Q: What does DFT-PBEsol give for CdHgSe2 (Pmn21) (remark: without LO-TO splitting)?
A: The highest-frequency Γ mode without LO–TO splitting is 185 1/cm.

Q: What does DFT-r2SCAN give for trigonal BaSi2 (#164) (+3.6% shear strain between [0001] and [1-100])?
A: The ρ(300 K) is 32.9 μΩ cm.

Experimentally, unstrained CrPt3 (Pm-3m) has a volume of 14.52 Å³/atom (diffraction).
Task: estimate the PET-OMat-S (machine-learned potential) result for L12 CrPt3 (#221) (+1.5% biaxial strain in the (001) plane).
Answer: average volume per atom 15.1 Å³ per atom

Task: estimate the DFT-r2SCAN result for ordered Mg0.4Cd0.6Te (#166).
Answer: ρ_calc 6.189 g/cm³, nearest-neighbor distance averaged over all atoms 3.011 Å, length of lattice vector a 4.261 Å, lattice parameter c 52.40 Å and mean distance d_avg of the 6 nearest atoms from the Te site 3.017 Å

Task: estimate the DFT-PBEsol result for Mo3SnS7Te (#156) (+0.5% uniaxial strain along [1-100]).
Answer: calculated energy gap 0.00 eV

Q: What does DFT-r2SCAN give for RbCaSbCl6 (#149)?
A: The average volume per atom is 34.1 Å³ per atom.

Q: What does DFT-r2SCAN give for ordered SrHf0.5Zr0.5O3 (#6)?
A: The E_form is -3.46 eV per atom.

Q: What does GAM give for ordered BeCd0.5Zn0.5S2 (#156)?
A: The average volume per atom is 19.1 Å³ per atom.

Task: estimate the DFT-r2SCAN result for ordered Na0.5Li0.5NbO3 (#146).
Answer: total (electronic + ionic) dielectric constant 18.7

Task: estimate the PET-MAD-S 1.6 (machine-learned potential) result for BaMg4Ga2Si (#123).
Answer: Voigt–Reuss–Hill shear modulus 31.40 GPa, aggregate Young's modulus Y (VRH) 76.61 GPa, elastic stiffness coefficient c11 79.51 GPa, elastic stiffness coefficient c12 31.29 GPa, elastic stiffness coefficient c13 26.35 GPa and elastic stiffness coefficient c33 83.18 GPa

Task: estimate the DFT (LDA) result for 1T-PdSe2 (+1% uniaxial strain along [0001]).
Answer: lowest zone-center optical phonon frequency (negative if imaginary) 118.3 1/cm

Measurements on MnGe (cubic B20 (FeSi type), P213) at ambient pressure find a saturation moment per atom of 1 μB (ceramic, high-field magnetisation).
Task: estimate the DFT-r2SCAN result for B20-type MnGe (at 5 GPa).
Answer: net spin moment 1.15 μ_B/atom

Q: What does DFT-PBEsol give for Al3N2P (#157)?
A: The transverse elastic wave velocity in the polycrystal is 5.059 km/s and the Debye temperature from elastic constants is 708.9 K.

Q: What does DFT-r2SCAN give for NbHf2SiC4 (#156) (on the lattice of NbTi2SiC4) (remark: without LO-TO splitting)?
A: The highest-frequency Γ mode without LO–TO splitting is 805 1/cm.

Task: estimate the DFT-HSE06 result for Rh5Al (#123).
Answer: DOS within ~0.2 eV of E_F 0.690 states/eV per atom

Task: estimate the DFT-PBEsol result for ZrCuAl (#194).
Answer: resistivity–mean free path product in the basal plane 15.70 10⁻¹⁶ Ω m², ρλ along the c-axis 7.527 10⁻¹⁶ Ω m², ν_H 0.280, longitudinal acoustic velocity (polycrystalline average) 5.888 km/s, transverse elastic wave velocity in the polycrystal 3.255 km/s and Debye temperature from elastic constants 424.5 K